rhombohedral LiAg3H4F8 [R-3m, No. 166]
functional: DFT (PBEsol)
incompressibility: 43 GPa

tetragonal Ti5AlI2 [I4/mmm, No. 139], sheet, 2 layers thick
functional: PBE+D3(BJ)
avg. NN distance r_NN: 2.793 Å
z_max − z_min of the atomic positions: 19.35 Å
average interlayer spacing: 11.06 Å

Ga3P2N [Cmc21]
functional: DFT (r2SCAN)
volume per atom: 16.8 Å3/atom

PtNiSi2 [Pmc21], (010) surface, 5.9 Å film
functional: DFT (PBE)
surface energy σ: 1.93 J m⁻²

WMo2Si6 [C222], (001) surface, 13.2 Å film
functional: DFT (PBE)
work function φ: 4.17 eV

orthorhombic ordered Hf0.8Zr0.2N [Immm, No. 71], (010) face, 4.5 Å thin film
functional: MACE-MPA-0 (machine-learned potential)
surface energy σ: 1.34 J m⁻²

rhombohedral CaMgS2 [R-3m, No. 166]
functional: DFT (r2SCAN)
remark: doubtful: it includes the strain energy of another functional's geometry
formation energy: -2.04 eV atom⁻¹

monoclinic Ta5Sb2As2 [C2/m, No. 12]
functional: revPBE
remark: doubtful: it includes the strain energy of another functional's geometry
enthalpy of mixing ΔH_mix from the I4/m end members Ta5As4 and Ta5Sb4: -14.26 meV/atom

hexagonal ordered Hf0.2Zr0.8 [P-6m2, No. 187]
functional: r²SCAN+D3(BJ)-ATM
electronic density of states near the Fermi level (within about 0.4 eV): 0.971 states/eV per atom

monoclinic silver carbonate (Ag2CO3) [P2_1/m, No. 11]
functional: HSE06@PBE
theoretical largest E_g near the Fermi energy: 1.826 eV
theoretical gap between the highest occupied and lowest unoccupied levels: 1.826 eV
experiment: band gap = 2.5 eV (monoclinic)

monoclinic ordered Hf0.5Zr0.5O2 [P2_1/m, No. 11], substitutional Y impurity at the Hf site (Y(Hf)), 1 out of 4
functional: DFT (PBEsol)
theoretical largest E_g near the Fermi energy: 4.200 eV
theoretical gap between the highest occupied and lowest unoccupied levels: 0.000 eV

CuAl4 [Immm]
functional: PET-MAD-S 1.6 (machine-learned potential)
formation energy: -0.04 eV atom⁻¹

hexagonal HfSiC2 [P6_3mc, No. 186]
functional: DFT (PBEsol)
m_h* (harmonic average over directions): 0.387 m₀
G_Hill: 56.36 GPa
VRH-averaged elastic modulus E: 152.6 GPa
stiffness matrix element C11: 291.2 GPa
stiffness matrix element C12: 101.4 GPa

monoclinic SnSSe [C2/m, No. 12]
functional: GLLB-SC
theoretical direct gap E_g,dir: 1.948 eV

In2GaP3 [P3m1], (11-20) surface, 4.1 Å film
functional: PBE+D3
electron affinity χ: 3.51 eV

rhombohedral ordered In1.5Ga0.5O3 [R3, No. 146], substitutional W impurity at the In site (W(In)) (site 3 of 3), 1 out of 12
functional: AM05
remark: doubtful: the moment doesn't fit the electron count, so bands are partly filled on this k-mesh
theoretical largest E_g near the Fermi energy: 0.980 eV
theoretical gap between the highest occupied and lowest unoccupied levels: 0.000 eV

orthorhombic tridymite (silica) [C222_1, No. 20], neutral Si-site vacancy (V(Si)), 36-site supercell
functional: DFT (PBEsol)
theoretical largest E_g near the Fermi energy: 2.312 eV
theoretical gap between the highest occupied and lowest unoccupied levels: 0.480 eV
experiment: undoped SiO2 (amorphous, fused silica): band gap = 8.9 eV

GaP, (11-20) film, about 8 Å thick, with Sb for the outermost P
functional: r²SCAN+rVV10
theoretical direct gap E_g,dir: 1.631 eV

cubic CsRbGeF6 [F-43m, No. 216]
functional: DFT (PBEsol)
effective mass of electrons: 0.68 m₀

trigonal WMoS2Se2 [P-3m1, No. 164], substitutional Nb impurity at the W site (Nb(W)), 1 out of 6
functional: r²SCAN+rVV10
remark: doubtful: it includes the strain energy of another functional's geometry
substitutional energy: -1.09 eV

Mg2SnSiN4 [I-4], (100) surface, 7.1 Å film
functional: WC
work function φ: 5.22 eV

1T-chromium ditelluride
functional: DFT (PBE)
electronic density of states near the Fermi level (within about 0.2 eV): 0.481 states/eV per atom
⟨v_F⟩: 5.496 10⁵ m/s
spin polarization near the Fermi level: 43.43 %
largest on-site spin moment: 3.150 μB

In2GaAlO6 [P-6m2], neutral Al-on-In antisite, 30-atom cell, from the pure elements
functional: DFT (PBE)
ΔE_f: -2.94 eV

rhombohedral CoNi [R-3m, No. 166]
functional: DFT (PBEsol)
magnetization M: 1.11 Bohr magnetons per atom
experiment: Co0.5Ni0.5 (alloy, fcc, Fm-3m): saturation moment per atom = 1.173 μB (298 K)

KRb3Pd6Te8 [C2]
functional: MACE-MPA-0 (machine-learned potential)
highest phonon frequency at q = 0 for the cell used in the calculation: 186.7 cm^-1
enthalpy of mixing ΔH_mix from the Fddd end members Rb2Pd3Te4 and K2Pd3Te4: 0.748 meV/atom

ilmenite CdTiO3 [R-3]
functional: DFT (PBE)
remark: doubtful: it includes the strain energy of another functional's geometry
formation energy: -2.25 eV atom⁻¹
experiment: formation enthalpy = -1231 kJ/mol (298 K, Barin's thermochemical tables)

monoclinic ordered Hf0.5Zr0.5Se2 [P2_1/m, No. 11]
functional: PET-MAD-S 1.6+D3(BJ) (machine-learned potential)
formation energy: -1.50 eV atom⁻¹

trigonal RhPd2 [P-3m1, No. 164], (0001) face, 13.5 Å thin film
functional: DFT-LDA
remark: doubtful: it includes the strain energy of another functional's geometry
surface energy σ: 1.92 J m⁻²

SnGeSi2O8 [P1]
functional: PW91
remark: doubtful
m_h* (harmonic average over directions): 3.620 m₀

Al [Fm-3m], (111) surface, 16.2 Å film
functional: SevenNet-0 (machine-learned potential)
surface energy σ: 0.59 J m⁻²
experiment: Al (Fm-3m): mean surface energy = 1.14 J/m² (at 23-32% of melting temperature, possibly oxidized surface, void annealing)

cubic K2TaNbO6 [Fm-3m, No. 225], substitutional Na impurity at the K site (Na(K)), 1 out of 6
functional: DFT (PBEsol)
remark: doubtful: it includes the strain energy of another functional's geometry
substitutional energy: 0.29 eV

tetragonal VSnO4 [I4_1md, No. 109]
functional: DFT (PBE)
theoretical energy gap: 0.00 eV